Computed values

Calculations on tetragonal BaLa<sub>2</sub>O<sub>2</sub> (barium lanthanum oxide) [I4/mmm] with r2SCAN, with independent particles yield a thin-film extinction coefficient (k) at λ = 365 nm of 0.72 and an index of refraction of the film at 365 nm of 1.32. Calculations on PaSc2Fe [Pnma] with DFT-r2SCAN yield a density of 7.24 g cm⁻³, an E<sub>compound</sub> − E<sub>competing</sub> phases of -10 meV/atom, a cohesive energy of 4.85 eV/atom and a Fermi-level density of states of 1.00 per eV per atom. Calculations on rhombohedral Bi<sub>2</sub>MgMnO<sub>6</sub> (bismuth magnesium manganese oxide) [R3] with r2SCAN+U yield a maximum local magnetic moment of 2.59 Bohr magnetons, a J<sub>s</sub> of 0.00 T and a magnetic energy difference ΔE = E<sub>other</sub> − E<sub>FM</sub> (lowest-energy other order) of -2 meV per magnetic atom. Calculations on hexagonal Y-Sn compound Y<sub>5</sub>Sn<sub>3</sub> [P6<sub>3</sub>/mcm] with DFT-r2SCAN yield a V/N of 28.6 Å³/atom. In the lab, it shows a volume of 28.03 Å³/atom (diffraction). With DFT-r2SCAN, we obtain for lacunar spinel Nb<sub>4</sub>GaS<sub>8</sub> a second-highest principal plasma energy divided by the highest of 1, a solar absorptance of a flat surface of 69 %, a visible light transmittance of a film 10 nm thick of 44 %, a −Re(ε)/Im(ε) at a wavelength of 633 nm of 0.00, an optical reflectivity at a wavelength of 633 nm of 33 % and a difference in %R between polarizations (λ = 633 nm) of 0 points. With DFT-r2SCAN, we obtain for orthorhombic Hf<sub>3</sub>GaO (hafnium gallium oxide) [Cmcm] a density of 12.71 g cm⁻³, an E<sub>compound</sub> − E<sub>competing</sub> phases of 55 meV/atom, a cohesive energy of 6.32 eV/atom and a Fermi-level density of states of 0.44 per eV per atom. With DFT-HSE06, we obtain for CdSiAsP [Cc] (carriers: holes) a HSE06 hole effective mass along the lightest direction of 0.17 m_e, a largest principal hole effective mass (HSE06) of 0.71 m_e, an assured HSE06 hole DOS effective mass of 0.36 m_e, a valence-band N<sub>v</sub>*K* at the HSE06 level of 1.2, an assured p-type complexity factor at the HSE06 level of 1.2 and a min[E<sub>VB1</sub>(k) − E<sub>VB2</sub>(k)] for the top two valence bands near the VBM (HSE06) of 0.22 eV. With DFT-r2SCAN, we obtain for rhombohedral LaReN<sub>3</sub> (lanthanum rhenium nitride) [R-3c] a density of 9.96 g cm⁻³, an E<sub>compound</sub> − E<sub>competing</sub> phases of -92 meV/atom, a cohesive energy of 6.11 eV/atom and a Fermi-level density of states of 0.21 per eV per atom. With DFT-r2SCAN, we obtain for orthorhombic Hf<sub>3</sub>GaC (hafnium gallium carbide) [Cmcm] a V/N of 16.9 Å³/atom. Calculations on the (010) surface of CaBe2Te3 [Imm2] with DFT-r2SCAN yield a γ<sub>surf</sub> of 0.28 J/m². Calculations on Cu6TaNbTe8 [P-4m2] (wavelength: 270) with HSE06 with independent particles, at long wavelengths yield an independent-particle refractive index n(λ → ∞) from the HSE06 band structure of 2.98 and a static birefringence Δn (HSE06, IPA) of 0.000. With DFT-r2SCAN, we obtain for orthorhombic In<sub>2</sub>TiO<sub>5</sub> (indium titanate) [Pnma] an energy separation to the next conduction band at the CBM of 1.04 eV, a minimum energy spacing between the highest and second-highest valence bands near the band edge of 0.00 eV, a m<sub>h</sub>* along the lightest direction of 3.40 m_e, a largest principal effective mass of holes of 17.75 m_e, an energy separation between the VBM and the opposite-spin valence band edge of 0.00 eV and an energy separation between the highest and second-highest valence bands at the VBM k-point of 0.00 eV. With DFT-PBEsol, we obtain for tetragonal La-Zn-Sn-Bi compound La<sub>2</sub>ZnSnBi<sub>3</sub> [P-4m2] a net spin moment of 0.00 μ_B/atom. With Boltzmann transport at a constant relaxation time (r2SCAN's bands fitted to HSE06's, with spin-orbit coupling), we obtain for monoclinic SiTeS [C2/m] (temperature: 600, bands: hse06, doping: 19) a CRTA Seebeck coefficient α at 600 K for 10¹⁹ cm⁻³ electron doping of -485 uV/K, a m*<sub>cond</sub> (10¹⁹ electrons/cm³, 600 K) of 1.04 m_e, a complexity factor at 600 K under 10¹⁹ cm⁻³ electron doping of 3.0, a (S²σ)_max for electron doping (CRTA, τ = 10 fs, T = 600 K) of 33.2 μW/(cm K²), a doping-optimised n-type power factor along the most favourable axis at 600 K for a 10 fs scattering time of 54.9 μW/(cm K²) and a best-to-worst-axis S²σ ratio at 600 K, at the electron concentration that maximises the best-axis S²σ of 22.9. Calculations on rhombohedral CrSnSe<sub>3</sub> (chromium tin selenide) [R-3] with r2SCAN+rVV10 yield an enthalpy of formation of -0.54 eV/atom. Calculations on chalcopyrite copper aluminum telluride (gap: HSE06, wavelength: 1550, thickness: 500) with r2SCAN with independent particles and HSE06's gap, at long wavelengths yield a static refractive index in the independent-particle approximation of 2.82 and an IPA birefringence Δn(0) in the static limit of 0.012. In experiments on CuAlTe2 (I-42d), the refractive index is 3.3 (chalcopyrite). With DFT-r2SCAN, we obtain for wurtsalt ZrZnN<sub>2</sub> an enthalpy of formation of -1.12 eV/atom. With r2SCAN+U, we obtain for Pb2Cu(PO4)2 [P-1] (temperature: 300) (remark: without scattering by spins) a largest eigenvalue of κ<sub>lat</sub> (r2SCAN+U, phonon BTE, T = 300 K) of 1.81 W/mK, a κ<sub>l</sub>,avg (300 K, isotopically pure, BTE, r²SCAN+U) of 1.33 W/mK, a κ<sub>ph</sub>,a (300 K, r2SCAN+U BTE) of 1.31 W/mK, a lattice thermal conductivity along the b axis at room temperature (BTE, r2SCAN+U) of 1.75 W/mK and a r²SCAN+U Boltzmann transport lattice thermal conductivity κ<sub>lat</sub> along [001] at room temperature of 1.11 W/mK. Calculations on a (10-10) slab of hexagonal Ba<sub>3</sub>Sr<sub>3</sub>Bi<sub>2</sub>N<sub>2</sub> (barium strontium bismuth nitride) [P6<sub>3</sub>/mmc] with r2SCAN+rVV10 (remark: may be polar) yield a γ<sub>surf</sub> of 0.75 J/m². Calculations on trigonal NiNaIO<sub>6</sub> [P312] with DFT-r2SCAN yield a lattice thermal conductivity along the most conductive direction at room temperature (BTE, r2SCAN) of 18.77 W/mK. Calculations on monazite-type strontium selenate with r2SCAN+rVV10 yield a B<sub>0</sub> of 66 GPa. With anisotropic Eliashberg theory in r2SCAN, we obtain for ScGe2 [Cmcm] a Tc within anisotropic Migdal-Eliashberg theory at the r2SCAN level of 1.3 K. Experimentally, it has a superconducting temperature of 1.3 K. Calculations on monoclinic SbTeSe<sub>4</sub> [P2/m] with r2SCAN+rVV10 (remark: with spin-orbit coupling) yield an E<sub>compound</sub> − E<sub>competing</sub> phases of 45 meV/atom. Calculations on rhombohedral Cu<sub>5</sub>Ge (copper germanide) [R32] with DFT-r2SCAN yield a smallest principal value of the phonon-limited resistivity tensor at room temperature of 8.46 μΩ-cm. Calculations on cubic Y<sub>3</sub>Cu<sub>3</sub>Sb<sub>4</sub> (yttrium copper antimonide) [I-43d] with r2SCAN0 yield a net spin moment of 0.00 μ_B/atom. With r2SCAN+D4, we obtain for Ge4SeS3 [P-1] a B<sub>0</sub> of 27 GPa. Calculations on chalcopyrite zinc tin phosphide [I-42d] with r2SCAN's bands and phonons, by Fröhlich's formula yield a larger of the electron and hole Fröhlich coupling constants, using r2SCAN phonons of 0.2. With DD-r2SCANH with spin-orbit coupling, we obtain for monoclinic Zn<sub>4</sub>V<sub>2</sub>O<sub>9</sub> (zinc vanadium oxide) [P2<sub>1</sub>] a calculated band-gap energy of 4.86 eV. With G₀W₀@r2SCAN, we obtain for tetragonal MgHfN<sub>2</sub> (magnesium hafnium nitride) [I4<sub>1</sub>/amd] (start: r²SCAN) a smallest direct energy gap from single-shot GW with r²SCAN orbitals and eigenvalues of 1.91 eV and a difference between the direct and fundamental band gaps (G0W0 from r2SCAN) of 0.00 eV. With HSE06 with spin-orbit coupling where it matters, at 300 K, we obtain for Sr2AgTaO6 [P21/m] a m*<sub>DOS</sub>,h (HSE06) of 4.11 m_e. With HSE06 with spin-orbit coupling, we obtain for trigonal Sb<sub>3</sub>Se<sub>2</sub>S [P-3m1] an E<sub>g</sub> (HSE06+SOC) of 0.00 eV and a signed inversion gap at the HSE06 level (positive if normal, negative if inverted) of -0.37 eV. With HSE06 with spin-orbit coupling where it matters, averaged at 300 K, over all directions, we obtain for monoclinic Sn<sub>3</sub>WO<sub>6</sub> (tin tungsten oxide) [C2/c] an average effective mass of holes with the HSE06 hybrid functional of 4.10 m_e.